Task: estimate the GGA-PBEsol result for rock-salt BaSe (space group Fm-3m, No. 225) (+1.5% biaxial strain in the (001) plane, other dimensions held).
Answer: mean nearest-neighbour (NN) spacing 3.289 Å, shortest Se–neighbor distance in the first coordination shell 3.289 Å and longest Se bond length in the first coordination shell 3.339 Å

Q: What does PET-MAD-S 1.6 (machine-learned potential) give for VW2MoSi8 (space group P2/m, No. 10) (-1% biaxial strain in the (010) plane)?
A: The atomic volume is 12.9 Å³/atom.

Task: estimate the r²SCAN result for Cd2SeS (space group Pmn2_1, No. 31) (+1% biaxial strain in the (001) plane).
Answer: average electron effective mass 0.12 m_e

Task: estimate the GGA-PBE result for Mg2Cd4ZnHgTe8 (space group Imm2, No. 44) (+2% biaxial strain in the (001) plane).
Answer: elastic strain energy 3.250 meV/atom and ⟨σ_∥⟩ (tension positive) 0.735 GPa

Q: What does LDA+U give for a 2D sheet of NiClI?
A: The magnetization M is 0.67 μB/atom.

Task: estimate the PET-OMat-S (machine-learned potential) result for Co2Cu3 (space group R-3m, No. 166) (+1% biaxial strain in the (0001) plane).
Answer: atomic volume 11.6 Å³/atom

Task: estimate the HSE result for SnSiO4 (space group Cmmm, No. 65).
Answer: calculated band gap 4.00 eV

Q: What does PET-OMAD-S (machine-learned potential) give for Na3SbAs2I2 (space group Fmm2, No. 42) (remark: doubtful: it relaxed to a cell whose proportions differ from the given one's by over 8%)?
A: The atomic volume is 29.0 Å³/atom.

Task: estimate the DFT-LDA result for HgI (space group Pm-3m, No. 221).
Answer: atomic volume 26.9 Å³/atom
As measured, HgI (I4/mmm) has a volume of 34.92 Å³/atom (150 K, diffraction).

Q: What does PW91 give for Rb2PbCdCl6 (space group P4/mmm, No. 123) (remark: doubtful: it includes the strain energy of another functional's geometry)?
A: The formation energy per atom is -1.51 eV atom⁻¹.

Task: estimate the HSE result for CoSO4 (space group Cmcm, No. 63) (at 4.5 GPa).
Answer: magnetization M 0.50 μB/atom

Task: estimate the PET-OMat-S (machine-learned potential) result for TiSiO4 (space group Cmmm) (-1.6% biaxial strain in the (010) plane).
Answer: atomic volume 9.1 Å³/atom

Q: What does r²SCAN give for ReFeAs (space group P-62m, No. 189)?
A: The magnetization M is 0.36 μB/atom.

Task: estimate the HSE result for spinel MgRh2O4.
Answer: calculated band gap 3.20 eV

Q: What does GGA-PBEsol give for half-Heusler TiNiSi?
A: The calculated band gap is 0.76 eV.

Task: estimate the GGA-PBEsol result for HfZr (space group P-6m2) (at 3 GPa).
Answer: atomic volume 21.5 Å³/atom

Task: estimate the DFT-LDA result for VWSi2 (space group Pmmm, No. 47).
Answer: DOS near E_F (about ±0.2 eV) 0.659 states/eV per atom, mean Fermi velocity ⟨v_F⟩ 5.205 10⁵ m/s, arithmetic mean of the Voigt and Reuss shear moduli 95.65 GPa, E_VRH 250.4 GPa, Poisson's ratio (Hill) 0.309 and polycrystalline longitudinal sound velocity 6.154 km/s

Q: What does GGA-PBE give for MgAl2SnO6 (space group R32, No. 155)?
A: The formation energy per atom is -2.40 eV atom⁻¹.

Task: estimate the GGA-PBE result for a sheet of CdCl2 (+1.6% biaxial strain in its plane).
Answer: ionization potential 8.19 eV

Q: What does GGA-PBEsol give for MgZr2O5 (space group Cmcm, No. 63) (remark: doubtful: it includes the strain energy of another functional's geometry)?
A: The formation energy per atom is -3.32 eV atom⁻¹.

Q: What does BLYP give for MnFePtNi5 (space group P4/mmm, No. 123) (remark: doubtful: it includes the strain energy of another functional's geometry)?
A: The formation energy per atom is -0.11 eV atom⁻¹.

Q: What does PET-OMat-S (machine-learned potential) give for ZnSnO3 (space group R-3, No. 148) (on the lattice of ZnGeO3)?
A: The arithmetic mean of the Voigt and Reuss shear moduli is 56.05 GPa, the E_VRH is 157.6 GPa, the C11 is 406.1 GPa, the C12 is 280.4 GPa, the C13 is 230.7 GPa and the C33 is 288.1 GPa.

Q: What does r²SCAN give for a 2D sheet of InGaTe2?
A: The calculated band gap is 1.69 eV.

Task: estimate the GFN1-xTB (tight binding) result for NbW2MoS8 (space group Pmm2) (+3% biaxial strain in the (010) plane).
Answer: atomic volume 17.8 Å³/atom